DFT results

RhPdAs (P4/nmm) by r²SCAN+rVV10, harmonic -> lowest zone-center optical phonon frequency from r2SCAN (imaginary modes shown as negative) 56 cm-1, largest vibrational wavenumber at the Brillouin-zone centre (r2SCAN, LO shift omitted) 295 cm-1, DFT (r2SCAN) frequency of the lowest-lying period-doubling lattice mode (imaginary taken as negative) 22 cm-1, largest imaginary phonon frequency (r2SCAN, given as negative, 0 if none) 0 cm-1, r²SCAN maximum phonon frequency ω_max 309 cm-1, first moment of the normalized r2SCAN phonon density of states 156 cm-1
V2O5 (P21/m) by r²SCAN+rVV10, harmonic -> lowest zone-center optical phonon frequency from r2SCAN (imaginary modes shown as negative) 18 cm-1, largest vibrational wavenumber at the Brillouin-zone centre (r2SCAN, LO shift omitted) 1121 cm-1, DFT (r2SCAN) frequency of the lowest-lying period-doubling lattice mode (imaginary taken as negative) 12 cm-1, largest imaginary phonon frequency (r2SCAN, given as negative, 0 if none) 0 cm-1, r²SCAN maximum phonon frequency ω_max 1123 cm-1, first moment of the normalized r2SCAN phonon density of states 424 cm-1; vs measured: V2O5 (layered V2O5 (PDF 41-1426), Pmmn): highest zone-centre phonon = 996 cm⁻¹ (powder, operando Raman spectroscopy)
K2Mg2(CO3)3 (P63/mmc) by r²SCAN+rVV10, harmonic -> lowest zone-center optical phonon frequency from r2SCAN (imaginary modes shown as negative) 24 cm-1, largest vibrational wavenumber at the Brillouin-zone centre (r2SCAN, LO shift omitted) 1467 cm-1, DFT (r2SCAN) frequency of the lowest-lying period-doubling lattice mode (imaginary taken as negative) 14 cm-1, largest imaginary phonon frequency (r2SCAN, given as negative, 0 if none) 0 cm-1, r²SCAN maximum phonon frequency ω_max 1597 cm-1, first moment of the normalized r2SCAN phonon density of states 534 cm-1
Sr2Sb (I4/mmm) by r²SCAN, harmonic -> lowest zone-center optical phonon frequency from r2SCAN (imaginary modes shown as negative) 63 cm-1, largest vibrational wavenumber at the Brillouin-zone centre (r2SCAN, LO shift omitted) 141 cm-1, DFT (r2SCAN) frequency of the lowest-lying period-doubling lattice mode (imaginary taken as negative) 32 cm-1, largest imaginary phonon frequency (r2SCAN, given as negative, 0 if none) 0 cm-1, r²SCAN maximum phonon frequency ω_max 155 cm-1, first moment of the normalized r2SCAN phonon density of states 90 cm-1
Li2BeSiO4 (I-4) by r²SCAN, harmonic -> lowest zone-center optical phonon frequency from r2SCAN (imaginary modes shown as negative) 321 cm-1, largest vibrational wavenumber at the Brillouin-zone centre (r2SCAN, LO shift omitted) 904 cm-1, DFT (r2SCAN) frequency of the lowest-lying period-doubling lattice mode (imaginary taken as negative) 152 cm-1, largest imaginary phonon frequency (r2SCAN, given as negative, 0 if none) 0 cm-1, r²SCAN maximum phonon frequency ω_max 1053 cm-1, first moment of the normalized r2SCAN phonon density of states 528 cm-1
Ba3PbO5 (P4/mmm) by r²SCAN, harmonic -> lowest zone-center optical phonon frequency from r2SCAN (imaginary modes shown as negative) -75 cm-1, largest vibrational wavenumber at the Brillouin-zone centre (r2SCAN, LO shift omitted) 619 cm-1, DFT (r2SCAN) frequency of the lowest-lying period-doubling lattice mode (imaginary taken as negative) -79 cm-1, largest imaginary phonon frequency (r2SCAN, given as negative, 0 if none) -79 cm-1, r²SCAN maximum phonon frequency ω_max 694 cm-1
Na2Al3F11 (Cmcm) by r²SCAN+rVV10, harmonic -> lowest zone-center optical phonon frequency from r2SCAN (imaginary modes shown as negative) 24 cm-1, largest vibrational wavenumber at the Brillouin-zone centre (r2SCAN, LO shift omitted) 882 cm-1, DFT (r2SCAN) frequency of the lowest-lying period-doubling lattice mode (imaginary taken as negative) -50 cm-1, largest imaginary phonon frequency (r2SCAN, given as negative, 0 if none) -50 cm-1, r²SCAN maximum phonon frequency ω_max 907 cm-1
PdBr2 (C2/m) by r²SCAN+rVV10, harmonic -> lowest zone-center optical phonon frequency from r2SCAN (imaginary modes shown as negative) 33 cm-1, largest vibrational wavenumber at the Brillouin-zone centre (r2SCAN, LO shift omitted) 249 cm-1, DFT (r2SCAN) frequency of the lowest-lying period-doubling lattice mode (imaginary taken as negative) 11 cm-1, largest imaginary phonon frequency (r2SCAN, given as negative, 0 if none) 0 cm-1, r²SCAN maximum phonon frequency ω_max 265 cm-1, first moment of the normalized r2SCAN phonon density of states 133 cm-1
Li3PS4 (I-42m) by r²SCAN, harmonic -> lowest zone-center optical phonon frequency from r2SCAN (imaginary modes shown as negative) 104 cm-1, largest vibrational wavenumber at the Brillouin-zone centre (r2SCAN, LO shift omitted) 535 cm-1, DFT (r2SCAN) frequency of the lowest-lying period-doubling lattice mode (imaginary taken as negative) 63 cm-1, largest imaginary phonon frequency (r2SCAN, given as negative, 0 if none) 0 cm-1, r²SCAN maximum phonon frequency ω_max 575 cm-1, first moment of the normalized r2SCAN phonon density of states 291 cm-1
double perovskite Ba2YSbO6 (Fm-3m), element: Y by r²SCAN, harmonic -> lowest zone-center optical phonon frequency from r2SCAN (imaginary modes shown as negative) 26 cm-1, largest vibrational wavenumber at the Brillouin-zone centre (r2SCAN, LO shift omitted) 760 cm-1, DFT (r2SCAN) frequency of the lowest-lying period-doubling lattice mode (imaginary taken as negative) 80 cm-1, largest imaginary phonon frequency (r2SCAN, given as negative, 0 if none) 0 cm-1, r²SCAN maximum phonon frequency ω_max 760 cm-1, first moment of the normalized r2SCAN phonon density of states 296 cm-1
Mg2WTe2Cl4 (R3m) by r²SCAN+rVV10, harmonic -> lowest zone-center optical phonon frequency from r2SCAN (imaginary modes shown as negative) 19 cm-1, largest vibrational wavenumber at the Brillouin-zone centre (r2SCAN, LO shift omitted) 411 cm-1, DFT (r2SCAN) frequency of the lowest-lying period-doubling lattice mode (imaginary taken as negative) 8 cm-1, largest imaginary phonon frequency (r2SCAN, given as negative, 0 if none) 0 cm-1, r²SCAN maximum phonon frequency ω_max 411 cm-1, first moment of the normalized r2SCAN phonon density of states 187 cm-1
chalcopyrite MgSiN2 (I-42d) by r²SCAN, harmonic -> lowest zone-center optical phonon frequency from r2SCAN (imaginary modes shown as negative) 302 cm-1, largest vibrational wavenumber at the Brillouin-zone centre (r2SCAN, LO shift omitted) 887 cm-1, DFT (r2SCAN) frequency of the lowest-lying period-doubling lattice mode (imaginary taken as negative) 176 cm-1, largest imaginary phonon frequency (r2SCAN, given as negative, 0 if none) 0 cm-1, r²SCAN maximum phonon frequency ω_max 1014 cm-1, first moment of the normalized r2SCAN phonon density of states 530 cm-1; vs measured: MgSiN2 (wurtzite-derived orthorhombic, Pna21): highest zone-centre phonon = 1026 cm⁻¹ (powder, Raman)
Na3Tm5Ag2Te10 (P-3m1), element: Ag by r²SCAN, harmonic -> lowest zone-center optical phonon frequency from r2SCAN (imaginary modes shown as negative) 14 cm-1, largest vibrational wavenumber at the Brillouin-zone centre (r2SCAN, LO shift omitted) 187 cm-1, DFT (r2SCAN) frequency of the lowest-lying period-doubling lattice mode (imaginary taken as negative) 7 cm-1, largest imaginary phonon frequency (r2SCAN, given as negative, 0 if none) 0 cm-1, r²SCAN maximum phonon frequency ω_max 188 cm-1, first moment of the normalized r2SCAN phonon density of states 96 cm-1
TlTaB2O6 (Pmn2_1) by r²SCAN, harmonic -> lowest zone-center optical phonon frequency from r2SCAN (imaginary modes shown as negative) -17 cm-1, largest vibrational wavenumber at the Brillouin-zone centre (r2SCAN, LO shift omitted) 1510 cm-1, DFT (r2SCAN) frequency of the lowest-lying period-doubling lattice mode (imaginary taken as negative) -46 cm-1, largest imaginary phonon frequency (r2SCAN, given as negative, 0 if none) -46 cm-1, r²SCAN maximum phonon frequency ω_max 1523 cm-1
SrPa2O6 (Immm) by r²SCAN, harmonic -> lowest zone-center optical phonon frequency from r2SCAN (imaginary modes shown as negative) 98 cm-1, largest vibrational wavenumber at the Brillouin-zone centre (r2SCAN, LO shift omitted) 625 cm-1, DFT (r2SCAN) frequency of the lowest-lying period-doubling lattice mode (imaginary taken as negative) 67 cm-1, largest imaginary phonon frequency (r2SCAN, given as negative, 0 if none) 0 cm-1, r²SCAN maximum phonon frequency ω_max 647 cm-1, first moment of the normalized r2SCAN phonon density of states 314 cm-1
NaLiLu2O4 (R-3m) by r²SCAN, harmonic -> lowest zone-center optical phonon frequency from r2SCAN (imaginary modes shown as negative) 46 cm-1, largest vibrational wavenumber at the Brillouin-zone centre (r2SCAN, LO shift omitted) 555 cm-1, DFT (r2SCAN) frequency of the lowest-lying period-doubling lattice mode (imaginary taken as negative) 29 cm-1, largest imaginary phonon frequency (r2SCAN, given as negative, 0 if none) -25 cm-1, r²SCAN maximum phonon frequency ω_max 577 cm-1
ZrTiB4 (P6/mmm) by r²SCAN, harmonic -> lowest zone-center optical phonon frequency from r2SCAN (imaginary modes shown as negative) 249 cm-1, largest vibrational wavenumber at the Brillouin-zone centre (r2SCAN, LO shift omitted) 840 cm-1, DFT (r2SCAN) frequency of the lowest-lying period-doubling lattice mode (imaginary taken as negative) 143 cm-1, largest imaginary phonon frequency (r2SCAN, given as negative, 0 if none) 0 cm-1, r²SCAN maximum phonon frequency ω_max 848 cm-1, first moment of the normalized r2SCAN phonon density of states 518 cm-1
Sr2GaSbO6 (R-3) by r²SCAN, harmonic -> lowest zone-center optical phonon frequency from r2SCAN (imaginary modes shown as negative) 40 cm-1, largest vibrational wavenumber at the Brillouin-zone centre (r2SCAN, LO shift omitted) 784 cm-1, DFT (r2SCAN) frequency of the lowest-lying period-doubling lattice mode (imaginary taken as negative) 66 cm-1, largest imaginary phonon frequency (r2SCAN, given as negative, 0 if none) 0 cm-1, r²SCAN maximum phonon frequency ω_max 786 cm-1, first moment of the normalized r2SCAN phonon density of states 320 cm-1
Mg3BN3 (P63/mmc) by r²SCAN, harmonic -> lowest zone-center optical phonon frequency from r2SCAN (imaginary modes shown as negative) 53 cm-1, largest vibrational wavenumber at the Brillouin-zone centre (r2SCAN, LO shift omitted) 1848 cm-1, DFT (r2SCAN) frequency of the lowest-lying period-doubling lattice mode (imaginary taken as negative) 28 cm-1, largest imaginary phonon frequency (r2SCAN, given as negative, 0 if none) -66 cm-1, r²SCAN maximum phonon frequency ω_max 1848 cm-1
CsHoF4 (C2/m) by r²SCAN+rVV10, harmonic -> lowest zone-center optical phonon frequency from r2SCAN (imaginary modes shown as negative) 36 cm-1, largest vibrational wavenumber at the Brillouin-zone centre (r2SCAN, LO shift omitted) 473 cm-1, DFT (r2SCAN) frequency of the lowest-lying period-doubling lattice mode (imaginary taken as negative) 21 cm-1, largest imaginary phonon frequency (r2SCAN, given as negative, 0 if none) 0 cm-1, r²SCAN maximum phonon frequency ω_max 532 cm-1, first moment of the normalized r2SCAN phonon density of states 211 cm-1
Lu2NbO5(OH) (P-1) by r²SCAN, harmonic -> lowest zone-center optical phonon frequency from r2SCAN (imaginary modes shown as negative) -121 cm-1, largest vibrational wavenumber at the Brillouin-zone centre (r2SCAN, LO shift omitted) 3809 cm-1, DFT (r2SCAN) frequency of the lowest-lying period-doubling lattice mode (imaginary taken as negative) -121 cm-1, largest imaginary phonon frequency (r2SCAN, given as negative, 0 if none) -121 cm-1, r²SCAN maximum phonon frequency ω_max 3813 cm-1
PbGeO3 (R-3) by r²SCAN+rVV10, harmonic -> lowest zone-center optical phonon frequency from r2SCAN (imaginary modes shown as negative) 89 cm-1, largest vibrational wavenumber at the Brillouin-zone centre (r2SCAN, LO shift omitted) 725 cm-1, DFT (r2SCAN) frequency of the lowest-lying period-doubling lattice mode (imaginary taken as negative) 26 cm-1, largest imaginary phonon frequency (r2SCAN, given as negative, 0 if none) 0 cm-1, r²SCAN maximum phonon frequency ω_max 730 cm-1, first moment of the normalized r2SCAN phonon density of states 361 cm-1
SrSi2 (P-3m1) by r²SCAN, harmonic -> lowest zone-center optical phonon frequency from r2SCAN (imaginary modes shown as negative) 153 cm-1, largest vibrational wavenumber at the Brillouin-zone centre (r2SCAN, LO shift omitted) 420 cm-1, DFT (r2SCAN) frequency of the lowest-lying period-doubling lattice mode (imaginary taken as negative) 80 cm-1, largest imaginary phonon frequency (r2SCAN, given as negative, 0 if none) 0 cm-1, r²SCAN maximum phonon frequency ω_max 420 cm-1, first moment of the normalized r2SCAN phonon density of states 217 cm-1
BeSiN2 (P-4m2) by r²SCAN, harmonic -> lowest zone-center optical phonon frequency from r2SCAN (imaginary modes shown as negative) 475 cm-1, largest vibrational wavenumber at the Brillouin-zone centre (r2SCAN, LO shift omitted) 851 cm-1, DFT (r2SCAN) frequency of the lowest-lying period-doubling lattice mode (imaginary taken as negative) 261 cm-1, largest imaginary phonon frequency (r2SCAN, given as negative, 0 if none) 0 cm-1, r²SCAN maximum phonon frequency ω_max 1088 cm-1, first moment of the normalized r2SCAN phonon density of states 638 cm-1
ScBeGa (P6_3/mmc) by r²SCAN, harmonic -> lowest zone-center optical phonon frequency from r2SCAN (imaginary modes shown as negative) -227 cm-1, largest vibrational wavenumber at the Brillouin-zone centre (r2SCAN, LO shift omitted) 490 cm-1, DFT (r2SCAN) frequency of the lowest-lying period-doubling lattice mode (imaginary taken as negative) -40 cm-1, largest imaginary phonon frequency (r2SCAN, given as negative, 0 if none) -227 cm-1, r²SCAN maximum phonon frequency ω_max 522 cm-1
HgAu2Se2 (Cmce) by r²SCAN+rVV10, harmonic -> lowest zone-center optical phonon frequency from r2SCAN (imaginary modes shown as negative) 8 cm-1, largest vibrational wavenumber at the Brillouin-zone centre (r2SCAN, LO shift omitted) 240 cm-1, DFT (r2SCAN) frequency of the lowest-lying period-doubling lattice mode (imaginary taken as negative) -7 cm-1, largest imaginary phonon frequency (r2SCAN, given as negative, 0 if none) -7 cm-1, r²SCAN maximum phonon frequency ω_max 246 cm-1
CsOH·2H2O (I4mm) by r²SCAN+rVV10, harmonic -> lowest zone-center optical phonon frequency from r2SCAN (imaginary modes shown as negative) 110 cm-1, largest vibrational wavenumber at the Brillouin-zone centre (r2SCAN, LO shift omitted) 3760 cm-1, DFT (r2SCAN) frequency of the lowest-lying period-doubling lattice mode (imaginary taken as negative) 42 cm-1, largest imaginary phonon frequency (r2SCAN, given as negative, 0 if none) 0 cm-1, r²SCAN maximum phonon frequency ω_max 3761 cm-1, first moment of the normalized r2SCAN phonon density of states 1049 cm-1
Cs2SrBr2Cl2 (I4/mmm) by r²SCAN+rVV10, harmonic -> lowest zone-center optical phonon frequency from r2SCAN (imaginary modes shown as negative) 34 cm-1, largest vibrational wavenumber at the Brillouin-zone centre (r2SCAN, LO shift omitted) 271 cm-1, DFT (r2SCAN) frequency of the lowest-lying period-doubling lattice mode (imaginary taken as negative) 12 cm-1, largest imaginary phonon frequency (r2SCAN, given as negative, 0 if none) 0 cm-1, r²SCAN maximum phonon frequency ω_max 290 cm-1, first moment of the normalized r2SCAN phonon density of states 87 cm-1
Tm(OH)3 (P1) by r²SCAN, harmonic -> lowest zone-center optical phonon frequency from r2SCAN (imaginary modes shown as negative) 96 cm-1, largest vibrational wavenumber at the Brillouin-zone centre (r2SCAN, LO shift omitted) 3707 cm-1, DFT (r2SCAN) frequency of the lowest-lying period-doubling lattice mode (imaginary taken as negative) 38 cm-1, largest imaginary phonon frequency (r2SCAN, given as negative, 0 if none) 0 cm-1, r²SCAN maximum phonon frequency ω_max 3714 cm-1, first moment of the normalized r2SCAN phonon density of states 888 cm-1
Ba2TiO4 (C2/m) by r²SCAN, harmonic -> lowest zone-center optical phonon frequency from r2SCAN (imaginary modes shown as negative) 54 cm-1, largest vibrational wavenumber at the Brillouin-zone centre (r2SCAN, LO shift omitted) 759 cm-1, DFT (r2SCAN) frequency of the lowest-lying period-doubling lattice mode (imaginary taken as negative) 26 cm-1, largest imaginary phonon frequency (r2SCAN, given as negative, 0 if none) 0 cm-1, r²SCAN maximum phonon frequency ω_max 786 cm-1, first moment of the normalized r2SCAN phonon density of states 290 cm-1
RbTaF6 (Fm-3m) by r²SCAN, harmonic -> lowest zone-center optical phonon frequency from r2SCAN (imaginary modes shown as negative) 14 cm-1, largest vibrational wavenumber at the Brillouin-zone centre (r2SCAN, LO shift omitted) 693 cm-1, DFT (r2SCAN) frequency of the lowest-lying period-doubling lattice mode (imaginary taken as negative) 11 cm-1, largest imaginary phonon frequency (r2SCAN, given as negative, 0 if none) 0 cm-1, r²SCAN maximum phonon frequency ω_max 693 cm-1, first moment of the normalized r2SCAN phonon density of states 245 cm-1
SrAgP (P63/mmc), element: Sr by r²SCAN, harmonic -> lowest zone-center optical phonon frequency from r2SCAN (imaginary modes shown as negative) 77 cm-1, largest vibrational wavenumber at the Brillouin-zone centre (r2SCAN, LO shift omitted) 241 cm-1, DFT (r2SCAN) frequency of the lowest-lying period-doubling lattice mode (imaginary taken as negative) 47 cm-1, largest imaginary phonon frequency (r2SCAN, given as negative, 0 if none) 0 cm-1, r²SCAN maximum phonon frequency ω_max 294 cm-1, first moment of the normalized r2SCAN phonon density of states 142 cm-1